Formula  Symmetry  Theory  Atomic volume [A^3/atom]  measured
Ca1 Na1 Nb1 S4  Pnma, orthorhombic  r2SCAN  26  -
I2 Na1 Tl1  I4/mcm, tetragonal  LDA  32  -
chalcopyrite MgSnP2  -  r2SCAN  25  -
Al1 Cd1 F5  Immm, orthorhombic  r²SCAN+rVV10  13  -
Li1 Sn1  Pmma, orthorhombic  r2SCAN  21  Li1 Sn1 (P2/m): volume = 20.53 Å³/atom (diffraction)
Ir1 La1 P1 Si2  I4mm, tetragonal  r²SCAN+rVV10  18  -
ZrAs  Fm-3m  r²SCAN+rVV10  20  ZrAs (P63/mmc): volume = 20.16 Å³/atom (diffraction)
NiPtInSb  P3m1  r2SCAN  19  -
Cs6 O1 S2  Fm-3m, cubic  r²SCAN+rVV10  35  -
Ba3 Br5 F1  Amm2, orthorhombic  r²SCAN+rVV10  30  -
Bi1 I2 Li1 O1  P4/nmm, tetragonal  rev-vdW-DF2  25  -
Al2 B2 Mo2 Pd1  Cmmm, orthorhombic  PBEsol  12  -